Within DFT-HSE06, rhombohedral In₇P₂As₃Sb₂ [R3m] (-0.75% strain applied along the [1-100] axis) is found to have an average volume per atom of 29.3 Å3/atom.
Within DFT-HSE06, CrB-type YSi (-1.6% strain applied along the [100] axis) is found to have an average volume per atom of 21.4 Å3/atom.
cubic MgSnF₆ [Fm-3m] was studied in DFT (LDA), where its average volume per atom equals 14.8 Å3/atom.
orthorhombic Li₃VS₂Se₂ [Cmm2] was studied in DFT-PBEsol, where its average volume per atom equals 26.8 Å3/atom.
Within rev-vdW-DF2, tetragonal SrGa₂S₄ [I422] is found to have an average volume per atom of 23.6 Å3/atom.
trigonal HfTi₂C₃ [P-3m1] (15 GPa) was studied in DFT-PBEsol, where its average volume per atom equals 12.0 Å3/atom.
Within DFT (LDA), InGaSTe [Pm] is found to have an average volume per atom of 25.3 Å3/atom.
Within PET-OMat-S (machine-learned potential), Ir2CuAl [Fm-3m] is found to have an average volume per atom of 13.5 Å3/atom.
Within AM05, cubic ZrAuCu₄ [F-43m] is found to have an average volume per atom of 13.6 Å3/atom.
MgSiO₃ post-perovskite (+1% strain applied along the [010] axis) was studied in SCAN+rVV10, where its average volume per atom equals 8.1 Å3/atom. Measurements on unstrained MgSiO3 (Pbca) find a volume of 10.40 Å³/atom (diffraction).
Within DFT-HSE06, monoclinic GeSn₄C [Cm] (3 GPa) is found to have an average volume per atom of 24.4 Å3/atom.
Within PET-OMat-S (machine-learned potential), orthorhombic YNi₂SiP [Fmm2] is found to have an average volume per atom of 14.4 Å3/atom.